Computed values

Within PET-OMat-S (machine-learned potential), PdPb2 in I4/mcm, no. 140 (+3% biaxial strain in the (001) plane) is found to have a volume of 25 Å³/atom. In experiments on unstrained PdPb2 (I4/mcm), the volume is 22.95 Å³/atom (diffraction).
Within PBEsol, Mg4H7F in Amm2, no. 38 (-1% uniaxial strain along [010]) is found to have a volume of 10 Å³/atom.
CdBe3Se2Te2 in Pm was studied in PET-OMAD-S (machine-learned potential), where its volume equals 22 Å³/atom.
Within MACE-MPA-0 (machine-learned potential), Hf3ZrO8 in Cmmm (at 15 GPa) is found to have a volume of 10 Å³/atom.